* Sr6CdHf(BO3)6 (R-3): HSE06 volume 13 Å³ per atom
* BaMn6O12 (C2/m, monoclinic): r²SCAN+U volume 11 Å³ per atom
* BiAuO2 (C2/c, monoclinic): HSE06 volume 20 Å³ per atom
* Sr3Hg2 (P4/mbm, tetragonal): r²SCAN volume 36 Å³ per atom
* Mg2ZnTe3 (Cc, monoclinic): r²SCANh volume 32 Å³ per atom
* ZnO2 (Pa-3, cubic): r²SCAN volume 10 Å³ per atom
* Mg7Sn (P-6m2): r²SCAN volume 23 Å³ per atom
* Bi4TeS2 (R-3m, rhombohedral): r²SCAN+D4 volume 31 Å³ per atom
* cubic perovskite KPaO3: r²SCAN volume 17 Å³ per atom
* Hf4GaGe (P4/mcc, tetragonal): r²SCAN volume 19 Å³ per atom
* CuMn2O6 (P-31m, trigonal): r²SCAN+U volume 9 Å³ per atom
* Tb2MgS4 (Fd-3m, cubic): r²SCAN volume 25 Å³ per atom
* YTaC2 (R-3m): r²SCAN volume 13 Å³ per atom
* BiCo2O6 (P42/mnm, tetragonal): r²SCAN volume 10 Å³ per atom
* ZnSnSb2 (I-42d): r²SCAN volume 32 Å³ per atom
* SrCuSF (P4/nmm, tetragonal): HSE06 volume 17 Å³ per atom [lab value: volume = 16.94 Å³/atom (diffraction)]